Calculated properties

r2SCAN+D3(BJ) run on AlAsSiSe (P3m1, #156), +1% [112̄0] uniaxial strain finished: strain-induced change in total energy = 0.820 meV per atom, uniaxial stress (+ tensile, − compressive) = 1.106 GPa
EAM (force field) run on MgZrNi₂ (Fm3̄m, #225), [001]–[110] shear strain: +1.5% (remark: without LO-TO splitting) finished: highest-frequency Γ mode without LO–TO splitting = 359 cm⁻¹
PBEsol run on BaAl₂S₂Se₂ (Cccm, #66) finished: bulk modulus B0 = 34 GPa
evGW0@PBEsol run on InGaN₂ (Cm, #8) finished: calculated electronic band gap = 1.3 eV [measured: In0.5Ga0.5N (alloy, wurtzite, P63mc): band gap 1.75 eV (film, 295 K, optical absorption)]